Calculated properties

Crystal & Symmetry & System & Method & Remark & Result & experimental value \\
\hline
cubic perovskite CsHgF3 & - & -3.6% biaxial strain in the (111) plane, other dimensions held & PBEsol+D3(BJ) & - & energy relative to the unstrained cell 24.93 meV/atom; mean in-plane stress, positive in tension -6.670 GPa & - \\
Mn3Pt2 & P4/mmm & - & DFT (r2SCAN) & not the ground state & density of states within about 0.2 eV of the Fermi level 0.355 states/eV per atom; spin polarisation near the Fermi level -33.26 %; largest spin moment on one atom 4.186 μB & - \\
CdBeSSe & Pmn2_1 & +1.6% biaxial strain in the (001) plane & r2SCAN+D4 & - & mean electronic relative permittivity 5.622; long-wavelength refractive index (mean over directions) 2.371 & - \\
Ta2WMoC4 & Pmm2 & - & DFT (LDA) & - & calculated band gap 0.00 eV & - \\
CrB-type VB & - & -0.8% uniaxial strain along [010] & hybrid DFT (HSE06) & - & volume 8.8 Å³/atom & unstrained VB (Cmcm): volume 9.43 Å³/atom (diffraction) \\
Cu2GeS3 & Imm2 & -1.2% uniaxial strain along [001] & DFT (r2SCAN) & - & longest distance from Cu to its first shell of neighbours 2.299 Å; mean transverse strain 0.483 % & - \\
ordered TiMoS2.5Te1.5 & P3m1 & +1.5% uniaxial strain along [1-100] & HSE06+D3(BJ) & - & density of states within about 0.4 eV of the Fermi level 0.214 states/eV per atom; energy relative to the unstrained cell 1.489 meV/atom; uniaxial stress, positive in tension 1.966 GPa & - \\
Ca2LaBiO6 & R-3 & - & DFT-PBEsol & - & shear modulus (Hill average) 55.79 GPa; Young's modulus (Hill average) 143.4 GPa; elastic constant C11 208.8 GPa; elastic constant C12 94.54 GPa; elastic constant C13 65.81 GPa & - \\
Ti4GaSn & C2/m & - & PET-OMAD-S (machine-learned potential) & - & volume 16.8 Å³/atom & - \\
HfSSe & P3m1 & - & HSE12s & - & calculated smallest direct gap 1.887 eV & - \\
ordered In0.5Al0.5S0.5Se0.5 & Pm & - & rVV10 & - & formation energy -0.69 eV/atom & - \\
Na4AuIBrCl & P2/m & +1.6% uniaxial strain along [001] & DFT (r2SCAN) & - & volume 27.3 Å³/atom & - \\